Calculated properties

Formula  Symmetry  Case  Functional  Remark  Result  experiment
Li₈Ca₅MgSi₄N₁₂(0 0 1) slab  C2/m, No. 12  -  r²SCAN  -  IP 2.9 eV  -
CrB₂O₆(2 1 1) slab  I-42m, No. 121  NSP calculation  r2SCAN+rVV10  may be polar  specific surface energy 0.4 J/m2  -
Cs₂CaBeCl₆  Fm-3m, No. 225  -  r²SCAN  -  magnetization M 0.0 μB/atom  -
ZnTi₃N₂  P6₃/mmc, No. 194  -  r²SCAN  -  formation energy from the elements -1.4 eV/atom  -
Zr3TiC2N2  R-3m  -  r²SCAN  -  volume 12 Å3/atom  -
Sc11Ti8Sb8Te3  I4/mmm  -  PBEsol  -  bulk elastic modulus 90 GPa  -
Lu₃Y₃NiCuGe₄  P2/c, No. 13  -  r²SCAN  -  shear modulus μ 47 GPa; Young's modulus (Y) 119 GPa  -
CsTa₂WTe₂S₄  Amm2, No. 38  -  r²SCAN  -  bulk elastic modulus 33 GPa  -
Tc3Si  P42/n  -  r²SCAN  -  crystallographic density D_x 9.65 g/cm3; formation energy ΔE_cp relative to the most competing phases 24 meV atom⁻¹; crystal binding energy relative to isolated atoms 6.16 eV/atom; D(E_F) 0.70 per eV per atom  Tc3Si (phase not stated): density 9.822 g/cm³ (X-ray)
alpha-terbium metaborate(1 0 -1) slab  -  -  r²SCAN  -  specific surface energy 0.5 J/m2  -
germanium monoselenide (GeSe)  Pmn2₁, No. 31  point defect V_Se⁰  r2SCAN+D4  -  total magnetic moment change ΔM upon vacancy formation 0.00 Bohr magnetons  -
Cu2ZnSnS4  I-42m  -  r2SCAN+rVV10  -  magnetization M 0.0 μB/atom  -
SnGeSe₂  R3m, No. 160  -  r2SCAN+rVV10  -  shear modulus μ 22 GPa; Young's modulus (Y) 55 GPa  -
neodymium aluminate (NdAlO₃)  Imma, No. 74  -  r2SCAN, without spin-orbit coupling, averaged at 300 K, over all directions  -  average effective mass of holes 1.75 m_0  -
Er4SbAs3  Pm-3m  -  r2SCAN+rVV10  -  volume 25 Å3/atom  -
cobalt digermanide (CoGe₂)  I4/mcm, No. 140  -  r²SCAN  -  bulk elastic modulus 144 GPa  -
Ag₂SnCl₄  Fmm2, No. 42  -  r2SCAN+rVV10  -  magnetization M 0.0 μB/atom  -
In₈Ga₁₆AsN₂₃(0 1 0) slab  Pm, No. 6  -  r²SCAN  -  specific surface energy 1.3 J/m2  -
Cs₂Hf₂CP₂  I4/mmm, No. 139  -  r2SCAN+rVV10  -  bulk elastic modulus 44 GPa  -
Ta₂Ga₅Al(1 1 4) slab  I-4m2, No. 119  -  r²SCAN  -  ΔE_ads of undissociated CH₄ at the r²SCAN level -0.10 eV  -
PtTe(10-10) slab  P6₃/mmc, No. 194  -  r²SCAN  -  specific surface energy 0.4 J/m2  -
Ba₂₆TmO₂₆N  Imm2, No. 44  -  r2SCAN0  -  formation energy from the elements -2.7 eV/atom  -
Cs₆Ag₃Ta₂SbTe₁₂  C2/c, No. 15  -  r2SCAN+rVV10  -  shear modulus μ 6 GPa; Young's modulus (Y) 16 GPa  -
tin(II) sulfide (SnS)  P6₃mc, No. 186  -  r2SCAN+rVV10  -  shear modulus μ 11 GPa; Young's modulus (Y) 29 GPa  SnS (Pnma): shear modulus 23.11 GPa (polycrystal, 97% dense, ultrasonic speeds), Young's modulus 39.6 GPa (ultrasonic pulse echo)
Ti5SiSb3  Cmcm  -  r²SCAN  -  shear modulus μ 56 GPa; Young's modulus (Y) 145 GPa  -
VW8  I4/mmm  -  r²SCAN  -  crystallographic density D_x 17.97 g/cm3; formation energy ΔE_cp relative to the most competing phases 4 meV atom⁻¹; crystal binding energy relative to isolated atoms 7.65 eV/atom; D(E_F) 0.35 per eV per atom  -
BaAlTaO5  Cmce  -  HSE06  -  computed energy gap 5.1 eV  -
Sr₂NiO₄  Pbam, No. 55  -  r²SCAN  -  computed direct gap E_g^dir 0.89 eV  -
Hf5Sn2B8  P-6m2  -  r²SCAN  -  bulk elastic modulus 182 GPa  -
Na₂Tb₃Mg₂B₄  P-3m1, No. 164  -  r2SCAN+rVV10  with most of the surface rearranged  average surface energy of the equilibrium crystal shape 0.74 J/m2; Wulff area fraction of the main facet family 48 %; flatness of the crystal's equilibrium form 2.17; elongation ratio of the Wulff shape 1; Wulff shape sphericity Ψ 0.84; formation energy of a 5-nanometer particle -0.196 eV/atom  -
LiBaMgGaSiN₄  I-4, No. 82  -  an estimate of Ce³⁺'s light (r2SCAN+U ΔSCF and a learned potential's force constants)  -  estimated Stokes shift of the Ce³⁺ emission 0.17 eV; est. emission FWHM per band (Ce³⁺ doublet, 300 K) 171 meV  -
Ba₂SrTeO₆  I4/m, No. 87  -  HSE06  -  computed direct gap E_g^dir 5.49 eV  -